DFT results

HSE06 run on GaAl2N3 (Imm2, No. 44) finished: theoretical band gap = 4.5 eV [observed: GaAl2N3 (alloy, P63mc): band gap = 4.87 eV (film, optical transmittance and reflectance)]
r2SCAN run on HfBeGe (P63/mmc, No. 194) finished: formation energy = -0.6 eV per atom
r2SCAN+rVV10 run on K2TaNiAs2 (P-4m2, No. 115) finished: volume = 29 Å³ per atom
a learned potential, on a structure that the potential relaxed and DFT didn't run on Sc9Zr10N20 (R-3m, No. 166) finished: volume by a learned potential, on a structure that it relaxed and DFT didn't = 11.67 Å³ per atom, formation energy by a learned potential, on a structure that it relaxed and DFT didn't = -1.929 eV per atom, energy above rivals by a learned potential, on a structure that it relaxed and DFT didn't = 70 meV per atom
r2SCAN, against HSE06's band edges run on Ba2LaZr3AsO8 (P4/nmm, No. 129), H_{i} defect finished: defect's donor level, below the conduction-band bottom = 0.85 eV, defect's acceptor level, above the valence-band top = 1.11 eV, defect's deepest level, from the nearer band edge = 0.85 eV, formation energy of interstitial H⁺ at the valence-band top = 0.28 eV
r2SCAN, harmonic run on ErPt (P63/mmc, No. 194) finished: lowest optical phonon at Γ (negative if imaginary) by r2SCAN = 106 cm⁻¹, highest phonon at Γ without the LO shift by r2SCAN = 143 cm⁻¹, lowest phonon among the waves that double the cell (negative if imaginary) by r2SCAN = 46 cm⁻¹, most imaginary phonon (negative, or 0 if there is none) by r2SCAN = 0 cm⁻¹, top of the phonon spectrum by r2SCAN = 160 cm⁻¹, mean phonon frequency by r2SCAN = 102 cm⁻¹
r2SCAN run on Na2LaNiGa2Al19O35 (P-1) finished: largest atomic moment = 1.63 μB, magnetisation = 0.00 T, lead of parallel spins over the best other order = -2.1 meV per magnetic atom
r2SCAN+rVV10 run on Y4In2Se7 (P21/m, No. 11) finished: net magnetic moment = 0.0 μB per atom
r2SCAN run on Heusler Cu2HfAl (Fm-3m) finished: volume = 15 Å³ per atom
r2SCAN run on LaMo6Se4S4 (P1, No. 1) finished: bulk modulus = 80 GPa
r2SCANh run on LiCu15B16OSe31 (P1, No. 1) finished: theoretical band gap = 2.3 eV
r2SCAN run on magnesium pyroarsenate (Mg2As2O7) (P-3, No. 147) finished: theoretical least direct gap = 2.21 eV, theoretical band gap with spin-orbit coupling = 2.02 eV
HSE06 run on CaAlGeN3 (Cc) finished: theoretical band gap = 4.6 eV
r2SCAN run on CsY3Zr5N9 (P3m1, No. 156) finished: formation energy = -1.8 eV per atom
PBEsol run on Rb3Lu2Sc7Te12 (C2/m, No. 12) finished: volume = 29 Å³ per atom
r2SCAN+rVV10 run on 1T-TiS2 (P-3m1) finished: exfoliation energy = 21.3 meV/Å², exfoliation energy without the dispersion term = 5 meV/Å²